DFT results

LDA gives Hf2TaMoS8 (space group P3m1) a cell volume per atom of 18.8 Å3/atom.
r2SCAN predicts that Tl2LiMnH6 (space group P-3m1) has a maximum site-projected spin moment of 1.712 Bohr magnetons and an atomic orbital magnetic moment (most magnetic element) of -0.018 Bohr magnetons.
SCAN predicts that CaSeO4 (space group I41/a) has an electron effective mass of 0.55 mₑ.
PBEsol gives K5AgO2Se (space group P4/mmm) (-1% uniaxial strain along [001]) a harmonic average of the effective mass of holes over crystal directions of 1.982 mₑ, an energy relative to the unstrained structure of 0.525 meV per atom and a tension-positive uniaxial stress of -0.593 GPa.
PET-OMat-S (machine-learned potential) predicts that Nb4W5Ta (space group P4/mmm) has a ΔH_f of -0.03 eV/atom.
HSE06 gives SbBSe (space group R-3m) (+4.5% biaxial strain parallel to (0001), zero out-of-plane strain) a D(E) averaged from about 0.2 eV below to about 0.2 eV above E_F of 0.111 states/eV per atom.
HSE12s predicts that Ru2PdNiSiGe3 (space group P1) (ordering with P1 symmetry, 17% of pairs unlike) has a calculated VBM–CBM gap of 0.00 eV.
PET-OMAD-S (machine-learned potential) predicts that RbRhS2 (space group R3m) has a cell volume per atom of 20.5 Å3/atom.
HLE16 predicts that Tl2SCl4Br2 (space group I4/mmm) has a calculated lowest direct band-gap energy E_dir of 2.354 eV.
r2SCAN+D3(BJ) gives SiH2Br2 (space group C2/c) (at 4 GPa) (remark: doubtful) a harmonic average of the effective mass of holes over crystal directions of 1.280 mₑ.
r2SCAN predicts that Fe2Co2Ni3 (space group Cmmm) has a lattice constant a of 3.786 Å, a lattice parameter b of 16.78 Å, a cell length c of 2.433 Å, a density of 8.717 g/cm³ and a nearest-neighbor distance averaged over all atoms of 2.358 Å.
OFR2 predicts that Sc2OsCu (space group P4/mmm) has a cell volume per atom of 16.6 Å3/atom.
rVV10 predicts that NbW3Se5Te3 (space group P3m1) (ε_[0001] = -3%, uniaxial) has a cell volume per atom of 23.0 Å3/atom.
MACE-MPA-0+D3(BJ) (machine-learned potential) gives SnIBr2 (space group C2/m) (-1% biaxial strain parallel to (001)) a cell volume per atom of 42.1 Å3/atom.
PBEsol predicts that Sn4TiSSe9 (space group P3m1) (remark: doubtful: it includes the strain energy of another functional's geometry) has a ΔH_f of -0.45 eV/atom.
TPSS predicts that RhRu6Pt (space group P-6m2) (on the lattice of RhCo6Pt) has a D(E) averaged from about 0.2 eV below to about 0.2 eV above E_F of 0.782 states/eV per atom.
HSE06 gives C6H18Cr2N12 (space group R-3) (ε_[1-100] = -0.8%, uniaxial) (remark: doubtful) a harmonic average of the effective mass of holes over crystal directions of 6.041 mₑ.
PET-OMat-S (machine-learned potential) predicts that SrGd2NiO5 (space group Immm) has a lowest ω_opt(Γ) (< 0 if imaginary) of -70.39 cm^-1.
r2SCAN predicts that Ti2TaNbCo12 (space group P4/mmm) (ε_[100] = +1.6%, uniaxial) has a cell length c of 3.553 Å, a density of 9.753 g/cm³, a nearest-neighbor distance averaged over all atoms of 2.507 Å, a shortest Co nearest-neighbour distance of 2.495 Å, a longest Co–neighbour distance in the first coordination sphere of 2.571 Å and a mean transverse strain ε_trans of -0.518 %.
WC gives Ta2TiMo5 (space group I4/mmm) (remark: doubtful: it includes the strain energy of another functional's geometry) a ΔH_f of -0.15 eV/atom.
MS0 predicts that Nb2Pb (space group I4/mmm) has a cell volume per atom of 19.6 Å3/atom.
HSE06+BSE predicts that CsYbSe2 (space group P63/mmc) has a RI at 589 nm (incl. excitons) of 2.609.
PBEsol predicts that InAl4As4Sb (space group R3m) (+1% biaxial strain parallel to (0001), zero out-of-plane strain) has an electron effective mass of 0.07 mₑ.
PBEsol predicts that HfSiO4 (space group Cmmm) (+1.2% biaxial strain in the (010) plane) has an electron effective mass of 0.50 mₑ.
PET-OMat-S (machine-learned potential) predicts that AgAu5Ga2Bi2 (space group P3m1) has a lowest ω_opt(Γ) (< 0 if imaginary) of 10.23 cm^-1.
PBEsol gives NbRu5Ge4 (space group P4/mmm) a D(E) averaged from about 0.2 eV below to about 0.2 eV above E_F of 0.427 states/eV per atom, a Hill-averaged shear modulus G_H of 78.73 GPa, a VRH Young's modulus of 213.4 GPa, an elastic stiffness constant C11 of 400.1 GPa, an elastic stiffness constant C12 of 147.2 GPa and an elastic stiffness constant C13 of 186.9 GPa.
HSE06 gives Li2MgBr4 (space group Cmmm) a longest Br–neighbour distance in the first coordination sphere of 2.763 Å.
HSE06 gives ScInSe2O8 (space group P-3m1) an optical absorption threshold at 10 per micron of 5.074 eV, a reflectance (589 nm) of 8.280 %, a real part of the complex refractive index at 589 nm of 1.808, an extinction coefficient k at 589 nm of 0.000, a real part of the complex refractive index at 193 nm of 2.608 and an extinction coefficient k at 193 nm of 0.255.
TASK predicts that GeC (space group R3m) has a calculated lowest direct band-gap energy E_dir of 3.984 eV.
r2SCAN predicts that BaSrY2O5 (space group P1) has a cell volume per atom of 16.8 Å3/atom.
DD-r2SCANH+SOC gives Hg2Be5S7 (space group I-4m2) a calculated VBM–CBM gap of 2.23 eV.
QSGW gives Nb2O5 (space group P-1) a calculated lowest direct band-gap energy E_dir of 5.575 eV. Experimentally, Nb2O5 (orthorhombic T-phase, Pbam) has a band gap of 3.42 eV (powder, UV-vis spectroscopy).